Calculated properties

| Formula | Symmetry | System | Theory | Result | measured |
|---|---|---|---|---|---|
| AgCu3PO2 | P3m1, trigonal | - | r2SCAN+rVV10 | crystallographic density D_x 6.94 g/cm3; formation energy ΔE_cp relative to the most competing phases 229 meV/atom; atomisation energy per atom 4.19 eV per atom; electronic density of states at the Fermi level N(E_F) 0.15 per eV per atom | - |
| W2Ti3B4C3 | P-6m2, hexagonal | - | DFT (r2SCAN) | magnetization M 0.00 Bohr magnetons per atom | - |
| Sc2Si5Sb3 | P3m1, trigonal | no spin | r2SCAN+rVV10 | formation energy from the elements -0.33 eV per atom | - |
| orthorhombic Bi5O7I | - | - | r2SCAN+D4 | formation energy from the elements -1.31 eV per atom | - |
| ScS | P63/mmc, hexagonal | - | r2SCAN+rVV10 | formation energy from the elements -2.10 eV per atom | ScS (Fm-3m): formation enthalpy = -413 kJ/mol (powder, 298 K, mass-loss Knudsen effusion) |
| BaB3C2N | C2, monoclinic | - | SCAN | computed bandgap 0.36 eV | - |
| Mg2In5Sb7 | Imm2 | - | r2SCAN+rVV10 | magnetization M 0.00 Bohr magnetons per atom | - |
| Cu2Pd3Ni | P4/mmm, tetragonal | - | DFT (r2SCAN) | average volume per atom 13.1 A^3/atom | - |
| SrAg2O2 | I41/amd | - | DFT (r2SCAN) | modulus of elasticity in tension 48 GPa | - |
| FeSn2Sb | I41/acd | double counting: fixed, bands: r2scan, kelvin: 600 | r2SCAN+DMFT at 600 K with a fixed double counting | magnetic-ion character at the poorer band edge in DMFT, set to 0 if gapless or if a wide band determines the gap 0.00 % | - |
| ZrO4N | Pmmn, orthorhombic | - | r2SCAN+rVV10 | formation energy from the elements -1.76 eV per atom | - |
| Mo2BaO6 | P-1, triclinic | - | DFT (r2SCAN) | crystallographic density D_x 5.37 g/cm3; formation energy ΔE_cp relative to the most competing phases 68 meV/atom; atomisation energy per atom 5.85 eV per atom; electronic density of states at the Fermi level N(E_F) 0.12 per eV per atom | - |
| VAl2BeO6 | P21/c, monoclinic | - | r2SCAN+U | modulus of elasticity in shear 143 GPa; modulus of elasticity in tension 357 GPa | - |
| GaIn2FeCoO7 | P63mc, hexagonal | - | r2SCAN+U | magnetization M 0.00 Bohr magnetons per atom | - |
| BaBe2BO3F3 | P6322, hexagonal | - | hybrid DFT (HSE06) | computed bandgap 8.06 eV | - |
| Zr4C3 | Pm-3m, cubic | - | DFT (r2SCAN) | crystallographic density D_x 6.43 g/cm3; formation energy ΔE_cp relative to the most competing phases 133 meV/atom; atomisation energy per atom 7.31 eV per atom; electronic density of states at the Fermi level N(E_F) 0.26 per eV per atom | - |